First-principles data

orthorhombic SbO2At [Cmcm], (001) plane strained biaxially by +2% by HSE12s → DOS near E_F (about ±0.2 eV) 0.295 states/eV per atom
hexagonal zirconium dialuminide [P6/mmm], -1.5% strain applied along the [1-100] axis by r²SCAN → DOS near E_F (about ±0.2 eV) 0.349 states/eV per atom, average band velocity magnitude at E_F 6.899 10⁵ m/s, strain-induced change in total energy 2.275 meV per atom, stress along the uniaxial loading direction (positive for tension) -2.916 GPa
B20 PtAl [P213], +3.6% uniaxial strain along [111] by HSE → DOS near E_F (about ±0.2 eV) 0.159 states/eV per atom, strain-induced change in total energy 12.16 meV per atom, stress along the uniaxial loading direction (positive for tension) 7.375 GPa
monoclinic Sr2Ag3In [Cm], under 2 GPa by GGA-PBEsol → DOS near E_F (about ±0.2 eV) 0.582 states/eV per atom
rhombohedral La2Ni3Ge [R-3m] by GGA-PBEsol → DOS near E_F (about ±0.2 eV) 0.825 states/eV per atom, G_Hill 25.15 GPa, isotropic Young's modulus in the Voigt–Reuss–Hill (VRH) scheme 70.19 GPa, elastic constant C11 172.4 GPa, elastic constant C12 69.75 GPa, elastic constant C13 90.46 GPa
tetragonal LaRh2Ge2 [I4/mmm] by LDA (VWN) → DOS near E_F (about ±0.2 eV) 0.546 states/eV per atom
rhombohedral La2GaNiO6 [R-3] by HSE (remark: doubtful: the run may have ended in a false, metastable or unconverged electronic or spin state) → DOS near E_F (about ±0.2 eV) 0.138 states/eV per atom, spin polarization P close to the Fermi level 100 %
hexagonal Sn2PbSi [P-6m2], -1% strain applied along the [0001] axis by r2SCAN+SOC → DOS near E_F (about ±0.2 eV) 0.148 states/eV per atom, strain-induced change in total energy 0.675 meV per atom, stress along the uniaxial loading direction (positive for tension) -0.805 GPa
cubic calcium ferrate(IV) [Pm-3m], in the unit cell of SrFeO3 by optB88-vdW → DOS near E_F (about ±0.2 eV) 0.243 states/eV per atom, spin polarization P close to the Fermi level -34.16 %, maximum local spin moment 2.815 μB; vs experiment: CaFeO3 (Pnma): ordered moment 3.5 μB (for Fe, the larger of two Fe moments, in a spiral model, at 15 K, by neutron diffraction, on a powder)
hexagonal Mo4SiC2P [P-6m2] by HISS+SOC → DOS near E_F (about ±0.2 eV) 0.472 states/eV per atom
orthorhombic Ta2WRu3 [Amm2] by HSE → DOS near E_F (about ±0.2 eV) 0.579 states/eV per atom
Ag4CaAs2 [R-3m], on the lattice of Ag4CaSb2 by vdW-DF-cx → DOS near E_F (about ±0.2 eV) 0.103 states/eV per atom